CsPbTlCl$_6$ [P312] by r²SCAN => calculated energy band gap 2.4 eV
PS [C2/c], at 4 GPa by DD-RSH-CAM => calculated minimum direct band gap 2.643 eV
SnGeO$_2$ [P4/nmm], +2% [100] uniaxial strain by rev-vdW-DF2 => energy difference ΔE with respect to the unstrained lattice 0.199 meV atom⁻¹, σ$_{uniaxial}$ (tensile > 0) 0.075 GPa
MoCuAl [I4mm] by GGA-PBEsol => DOS near E$_F$ (about ±0.2 eV) 0.511 states/eV per atom, Fermi-surface average of v$_F$ 4.741 10⁵ m/s, orientationally averaged unscreened plasma frequency 5.136 eV, Drude ħω_p (ab-plane component) 5.572 eV, intraband plasma energy for polarisation parallel to the c axis 4.129 eV, direction-averaged ρλ 10.22 10⁻¹⁶ Ω m²
rhombohedral lanthanum aluminate, -1.6% [0001] uniaxial strain by PET-OMAD-S (machine-learned potential) => energy difference ΔE with respect to the unstrained lattice 3.529 meV atom⁻¹, σ$_{uniaxial}$ (tensile > 0) -6.564 GPa
SrMgZn2F8 [Cmmm] by HSE => calculated energy band gap 7.3 eV
double perovskite strontium aluminum tantalate [Fm$\bar{3}$m] by DD-r²SCANH => calculated energy band gap 6.3 eV
WVN$_2$ [P$\bar{6}$] by GGA-PBEsol => formation energy per atom -0.9 eV atom⁻¹
Sn$_2$GeSi$_2$ [R$\bar{3}$m] by TM => volume 26 Å³/atom
In$_5$GaSb$_6$ [P3m1] by PET-MAD-S 1.6 (machine-learned potential) (remark: without LO-TO splitting) => top zone-centre optical mode 205 cm^-1
TiN$_2$O$_6$F$_2$ [P$\bar{3}$] by rVV10 (remark: doubtful) => orientationally averaged effective hole mass (harmonic average) 2.360 m₀
RhSn$_2$ [Fm$\bar{3}$m], biaxially strained by +1% in the (001) plane by rev-vdW-DF2 => lowest Γ-point phonon frequency excluding acoustic modes (imaginary reported as negative) 126.2 cm^-1
LaHf2Zn3In6 [C2/m] by SOGGA => volume 21 Å³/atom
In$_4$P$_3$Sb [I$\bar{4}$2m] by PET-OMat-S (machine-learned potential) => formation energy per atom -0.2 eV atom⁻¹
NbRu$_4$Zn$_2$Ge [P4/mmm] by r²SCAN => calculated energy band gap 0.0 eV
ScZn$_2$ [Cmmm] by PET-MAD-S 1.6 (machine-learned potential) => formation energy per atom -0.4 eV atom⁻¹
m-hafnium oxide, at 6 GPa by r²SCAN (remark: without LO-TO splitting) => top zone-centre optical mode 794 cm^-1 [experiment: HfO2 (P21/c) at ambient pressure: highest zone-centre phonon 773 cm⁻¹ (Raman scattering)]
La$_2$Ge$_2$Se [R$\bar{3}$m] by r²SCAN (remark: without LO-TO splitting) => top zone-centre optical mode 167 cm^-1
wurtzite cadmium selenide by Stillinger-Weber (force field) => volume 28 Å³/atom [experiment: volume 28.05 Å³/atom (diffraction)]
ZrAuCuZn [F$\bar{4}$3m] by HSEsol => volume 16 Å³/atom
beta-molybdenum digermanide [I4/mmm] by GGA-PBEsol => volume 15 Å³/atom [experiment: MoGe2 (Pnma): volume 15.65 Å³/atom (diffraction)]
CsRbCd$_2$As$_2$ [P4mm] by GGA-PBEsol => bulk modulus B 22 GPa
NbWPd$_2$ [Pmmm] by GGA-PBEsol (remark: doubtful) => Fermi-surface average of v$_F$ 4.062 10⁵ m/s
Na$_2$AgCl$_3$ [Immm] by HSE => lattice parameter a 4.001 angstrom, b lattice parameter 5.630 angstrom, c-axis lattice parameter 11.92 angstrom, mass density 3.219 g/cm³, mean nearest-neighbour (NN) spacing 2.811 angstrom, minimum first-shell coordination distance d$_{min}$ of Cl 2.809 angstrom